Simulation summary

Crystal	Symmetry	Method	Bulk modulus K [GPa]	expt.
Ni5RhCu2	Immm	r2SCAN meta-GGA	207	-
BaPtSnSi2	I4mm	r2SCAN meta-GGA	85	-
Y4AlTeSe2	P2/m	r²SCAN+rVV10	68	-
Y4C7	P21/c	r2SCAN meta-GGA	118	-
YAg7F12	P-1	r2SCAN meta-GGA	28	-
As2Se	P-3m1	r²SCAN+rVV10	40	-
Nb2Ir2GaBi	I-42d	r2SCAN meta-GGA	177	-
Y3Ga5SnO14	P321	r2SCAN meta-GGA	148	-
Y5SnSe4	I4/m	r²SCAN+rVV10	78	-
CsCd4P3	P4/mmm	r²SCAN+rVV10	36	-
Sr8MgIn2	Immm	r2SCAN meta-GGA	18	-
LaNb6Sn5	R-3m	r2SCAN meta-GGA	130	-
V4Ga5Al	P4/m	r2SCAN meta-GGA	122	-
HgZnTe2	Pmn21	r²SCAN+rVV10	47	-
SrFe2As2	I4/mmm	r2SCAN meta-GGA	61	bulk modulus 63.63 GPa (powder, 295 K, synchrotron X-ray diffraction in helium)
LaNi4Zn	P-6m2	r2SCAN meta-GGA	136	-
BaSrHgSb2	Cmc21	r²SCAN+rVV10	35	-
Nb2VSb	Ama2	r2SCAN meta-GGA	168	-
FrCu3S2	P-3m1	r²SCAN+rVV10	21	-
KIrO3	Pn-3	r2SCAN meta-GGA	103	-
La3Ni2Zn2Si4	Immm	r2SCAN meta-GGA	96	-
C14H38N4NiO10	P-1	r²SCAN+rVV10	19	-
MgB2O4	C2/c	r2SCAN meta-GGA	166	-
V3BO6	Pnma	r²SCAN+U	199	-